BaSrNb$_2$O$_6$ (space group P4/mmm, no. 123) / SevenNet-0 (machine-learned potential) / lowest optical phonon at the zone centre (negative if imaginary) 56.25 cm⁻¹
Hg2Mg2S3Se (space group P3m1) / DFT (PBE) / elastic Debye temperature 205.8 K
Sc$_2$GaAl (space group Cmmm, no. 65), cell parameters taken from Ti$_2$GaAl / DFT (PBE) / mean distance to the nearest neighbour 2.806 Å / mean distance from the Sc site to its 12 nearest neighbours 2.826 Å
ZnSe (space group P6$_3$mc, no. 186), cell parameters taken from ZnS / DFT (PBE) / theoretical smallest direct gap 1.762 eV; vs observed: unstrained ZnSe (F-43m): band gap 2.8 eV (0 K)
LaPd$_2$In (space group P6$_3$/mmc, no. 194), pressure: 2 GPa / DFT (PBEsol) / volume 20.9 Å³/atom; vs observed: LaPd2In (P63/mmc) at ambient pressure: volume 21.84 Å³/atom (293 K, diffraction)
VSnS4 (space group P3m1) / PBE+D3(BJ) / lattice constant a 3.471 Å / lattice constant c 11.42 Å / density 4.153 g/cm³ / mean distance to the nearest neighbour 2.469 Å / shortest distance from V to its first shell of neighbours 2.405 Å / longest distance from V to its first shell of neighbours 2.410 Å
In$_2$SeS (space group R3m, no. 160) / PBE+D3(BJ) / lattice constant a 3.960 Å / lattice constant c 24.54 Å / density 5.094 g/cm³ / mean distance to the nearest neighbour 2.598 Å / shortest distance from Se to its first shell of neighbours 2.641 Å / longest distance from Se to its first shell of neighbours 2.641 Å
CdZrNi2In (space group Cmmm), +1% uniaxial strain along [001] / MACE-MPA-0 (machine-learned potential) (remark: doubtful: it relaxed to a cell whose proportions differ from the given one's by over 8%) / volume 17.5 Å³/atom